| Formula | Space group | Theory | Remark | Result | expt. |
|---|---|---|---|---|---|
| xenon(II) fluoride (XeF2) | I4/mmm | r2SCAN+D3(BJ) | doubtful | unit-cell edge length a 4.213 Å | a = 4.315, c = 6.99 Å (diffraction) |
| HgGeSe | C2/m | PBEsol | - | unit-cell edge length a 20.07 Å; unit cell dimension b 3.853 Å; unit-cell edge length c 4.015 Å; mass density 7.537 g/cc; average nearest-neighbor distance 2.713 Å; lattice angle β of the conventional cell 90.01 deg | - |